Computed values

[BEEF-vdW] MnB4 [P21/c]: Mn spin moment = 0.00 Bohr magnetons
[RPBE] AlB2-type MnB₂: Mn spin moment = 2.37 Bohr magnetons; vs expt.: ordered moment = 2.6 μB (for Mn, by neutron diffraction)
[r2SCAN] alpha-MnSO₄: Mn spin moment = 4.21 Bohr magnetons; vs expt.: ordered moment = 4.8 μB (for Mn, 4.2 K, neutron powder diffraction)
[BEEF-vdW] barium manganese arsenide BaMn₂As₂ [No. 139]: Mn spin moment = 3.65 Bohr magnetons; vs expt.: ordered moment = 3.88 μB (for Mn, at 10 K, by neutron diffraction, on a powder)
[LAK] B20 MnSi [P213]: Mn spin moment = 2.46 Bohr magnetons; vs expt.: ordered moment = 0.4 μB (B20, for Mn, approximate, helical ordered state)
[PBEsol] manganese zinc arsenide Mn₂ZnAs₂ [No. 164]: Mn spin moment = 2.85 Bohr magnetons
[vdW-DF3-opt2] MnGa₄ intermetallic [No. 229]: Mn spin moment = 1.13 Bohr magnetons; vs expt.: ordered moment = 0.8 μB (for Mn, at 1.5 K, by neutron powder diffraction, on a polycrystal)
[LAK] CaMn₂O₄ marokite: Mn spin moment = 3.27 Bohr magnetons; vs expt.: ordered moment = 3.6 μB (orthorhombic, for Mn, 4.2 K)